We ran WC on MgB4 (magnesium boride) in Pnma and found that its calculated largest gap near EF is 0.332 eV and its calculated HOMO-LUMO gap is 0.332 eV.
We ran DD-RSH-CAM+SOC on Ga4Al3P7 (gallium aluminum phosphide) in Imm2 and found that its calculated largest gap near EF is 2.243 eV and its calculated HOMO-LUMO gap is 2.243 eV.
We ran r2SCAN on antimony replacing lead (Sb_{Pb}) (site 3 of 5) in SnPb5S2Te4 in Pm (1 out of 10) and found that its calculated largest gap near EF is 0.560 eV and its calculated HOMO-LUMO gap is 0.000 eV.
We ran HSE06 on a neutral Ga-on-Al antisite in Ga3AlN4 in I-42m (32-atom cell) and found that its calculated largest gap near EF is 3.521 eV and its calculated HOMO-LUMO gap is 3.521 eV. When Ga3AlN4 (alloy, P63mc) is measured, the band gap is 3.95 eV (film, 106 nm, 300 K, spectroscopic ellipsometry).